When Hf2PdPt in Pmn21, no. 31 is calculated with r²SCAN, the ε2 at 0.5 eV excluding the intraband (Drude) term is 61, the ε2 at 0.75 eV excluding the intraband (Drude) term is 41, the ε2 at 1 eV excluding the intraband (Drude) term is 27, the ε2 at 1.25 eV excluding the intraband (Drude) term is 24, the ε2 at 1.5 eV excluding the intraband (Drude) term is 21 and the ε2 at 2 eV excluding the intraband (Drude) term is 19.
We ran r2SCAN+rVV10 on CaIn6Te10 in C2, no. 5 and found that its per-atom electron population of the occupied In(5s) states is 1.1, its centroid of the occupied In 5s PDOS (E_VBM = 0) is -5.93 eV, its per-atom electron population of the occupied In(5p) states is 1.7, its per-atom electron population of the occupied Te(5s) states is 1.8, its centroid of the occupied Te 5s PDOS (E_VBM = 0) is -10.67 eV and its per-atom electron population of the occupied Te(5p) states is 4.4.
We ran r²SCAN on BaMg2Ag2Sn2 in R-3m, no. 166 and found that its Vzz at the Ba nucleus is -0.59 ×10²¹ V/m², its asymmetry parameter η of the Ba EFG tensor is 0.00, its absolute value of eQV_zz/h at the barium nucleus is 3.36 MHz, its highest-frequency Ba NQR line is 1.68 MHz, its Vzz at the Mg nucleus is 0.36 ×10²¹ V/m² and its asymmetry parameter η of the Mg EFG tensor is 0.00.
We ran r²SCAN on SrGe2 in R-3m and found that its volume is 26 Å³/atom. Experimentally, SrGe2 (P-3m1) has a volume of 25.11 Å³/atom (diffraction).